Calculated properties

[r2SCAN+rVV10] CsRbNa2S2 in P4mm, Pb substituting for Na, 1 in 8: calculated largest spacing between adjacent energy levels near the Fermi level = 1.390 eV, calculated gap between the highest occupied and lowest unoccupied levels = 0.388 eV
[DFT (r2SCAN)] Ca2CdAs2 in Cmc21, neutral As vacancy (8-fold site), 30-atom cell, from the pure elements: formation energy = 3.26 eV
[PBEsol+DMFT] Rh₃Ni in Pm3̄m, no. 221, (111) facet, thickness t = 4.3 Å: maximum dynamically screened moment of a d shell in the paramagnetic state = 0.467 Bohr magnetons, max. instantaneous d moment = 1.312 Bohr magnetons, quasiparticle mass renormalisation = 1.736
[DFT-PBEsol] TiV₃C₂Ge₂ in P3m1, no. 156, neutral v_V defect (site 3 of 3), 32-atom supercell, elemental reference states: formation energy = 3.48 eV
[DFT (r2SCAN)] Y₅InAl₂ in Fmmm, no. 69, neutral V_Y defect (9-fold site), 32 atoms per supercell: density of electronic states g(E) within roughly 0.4 eV on either side of the Fermi level = 0.882 states/eV per atom
[PET-OMat-S (machine-learned potential)] Mo₃WSi₄Ge₄ in Immm, no. 71: Voigt–Reuss–Hill shear modulus = 139.9 GPa, aggregate Young's modulus Y (VRH) = 332.9 GPa, maximum zone-centre phonon frequency ω_max of the modelled cell = 363.9 cm^-1, mixing enthalpy with respect to Cmmm MoSiGe and Cmmm WSiGe = 0.651 meV per atom, νH = 0.190, polycrystalline longitudinal sound velocity = 6.611 km s⁻¹
[DFT-PBEsol] TiMo₃Ga₂C₂ in P3m1, no. 156: density of electronic states g(E) within roughly 0.4 eV on either side of the Fermi level = 0.492 states/eV per atom
[BEEF-vdW] GaAlTeS in P3m1, Bi substituting for Te, 1 in 9: energy of substitution = 1.40 eV
[DFT (r2SCAN)] V₂MoO₆ in P4₂/mnm, no. 136: lattice constant a = 4.662 angstrom, unit cell dimension c = 8.310 angstrom, density = 5.402 g/cm³, mean nearest-neighbor separation = 1.913 angstrom, shortest nearest-neighbor distance = 1.881 angstrom
[hybrid DFT (HSE06)] SnGe₄S₄Te in R3m, no. 160, (112̄0) facet, thickness t = 3.9 Å: E_vac − E_VBM = 5.33 eV
[SCAN+rVV10] gamma titanium aluminide, Sb_Ti defect, 1/16 substitution (remark: doubtful: it includes the strain energy of another functional's geometry): energy of substitution = 0.85 eV
[r2SCAN+SOC] Hf₂ZnC in P6₃/mmc, no. 194, (101̄0) facet, thickness t = 14.0 Å (remark: doubtful: it includes the strain energy of another functional's geometry): specific surface energy = 2.19 J m⁻²
[DFT-PBEsol] CrFe2Al in P4/mmm, neutral Al-on-Cr antisite, 32-atom cell: density of electronic states g(E) within roughly 0.4 eV on either side of the Fermi level = 1.008 states/eV per atom, spin polarization near EF = 10.24 %, total magnetic moment per cell = 2.189 Bohr magnetons, largest atomic spin magnetic moment = 0.560 Bohr magnetons
[hybrid DFT (HSE06)] HgZn3Te4 in Pm: calculated largest spacing between adjacent energy levels near the Fermi level = 1.397 eV, calculated gap between the highest occupied and lowest unoccupied levels = 1.397 eV
[DFT (r2SCAN)] Ti₅Zn₂Al in I4/mmm, no. 139, (100) facet, thickness t = 4.0 Å: WF = 3.79 eV
[vdW-DF2] SiSbTe3 in R-3, sheet, 1 layer: calculated energy gap = 1.20 eV [experimental value: bulk SiSbTe3 (R-3): band gap 0.6 eV (powder, optical absorption edge)]
[DFT-PBEsol] NbW4Mo in Cmm2: V/N = 15.9 Å3/atom
[PET-OMAD-S (machine-learned potential)] Sr₂AlGeP in P2₁/m, no. 11: formation energy from the elements = -0.73 eV/atom
[hybrid DFT (HSE06)] Pb₂SnSTe₂ in P3m1, no. 156, (112̄0) facet, thickness t = 8.8 Å: mean nearest-neighbor separation = 2.849 angstrom, film thickness measured between the outermost atomic centers = 6.943 angstrom, shortest nearest-neighbor distance = 2.622 angstrom
[HSE12s] NaCoNi₂O₆ in C2/m, no. 12, (100) facet, thickness t = 9.3 Å: E_vac − E_VBM = 8.41 eV
[v2-sregTM] CaTiNbIr₂ in I4̄m2, no. 119, neutral V_Ca defect, 25 atoms per supercell: density of electronic states g(E) within roughly 0.4 eV on either side of the Fermi level = 0.695 states/eV per atom
[hybrid DFT (HSE06)] Ga₃AlN₃As in Cm, no. 8: density of electronic states g(E) within roughly 0.4 eV on either side of the Fermi level = 0.020 states/eV per atom
[BEEF-vdW] Nb2VSi2 in P4/mbm, (101) surface, 12.4 Å film (remark: doubtful: it includes the strain energy of another functional's geometry): specific surface energy = 2.59 J m⁻²
[r2SCAN+D3(BJ)-ATM] MgB₇ (magnesium heptaboride) in C2/m, no. 12, O_B defect (site 1 of 5), 1/56 substitution: calculated largest spacing between adjacent energy levels near the Fermi level = 0.297 eV, calculated gap between the highest occupied and lowest unoccupied levels = 0.092 eV [experimental value: undoped MgB7 (Imma): band gap 1.9 eV (single crystal, UV-vis spectroscopy)]
[DFT (r2SCAN)] IrPTe in Pbca, no. 61, As_P defect, 1/8 substitution: energy of substitution = 0.30 eV
[HSE06+D3] SiTe in Cmc21: calculated minimum direct band gap = 1.112 eV
[DFT-PBEsol] GaAl₃As₂Sb₂ in P3m1, no. 156: calculated gap between the highest occupied and lowest unoccupied levels = 0.000 eV
[rev-vdW-DF2] MgCd₂S₃ in Immm, no. 71, (001) facet, thickness t = 11.3 Å: E_vac − E_VBM = 5.64 eV
[DFT-PBEsol] Sr₃Sn₂O₇ in Cmcm, no. 63, Te_Sn defect, 1/4 substitution: calculated largest spacing between adjacent energy levels near the Fermi level = 1.243 eV, calculated gap between the highest occupied and lowest unoccupied levels = 1.243 eV
[r2SCAN+D3(BJ)-ATM] YZrMo₄ in F4̄3m, no. 216, neutral V_Mo defect, 24-atom supercell, elemental reference states: formation energy = 3.26 eV
[PET-OMat-S (machine-learned potential)] InSnSe₃ in P1̄, no. 2, neutral Se_In defect, 30-atom supercell, elemental reference states: formation energy = 1.93 eV
[DFT (r2SCAN)] ScHf2NiCu2Al3 in Amm2, (010) surface, 22.3 Å film: specific surface energy = 2.26 J m⁻²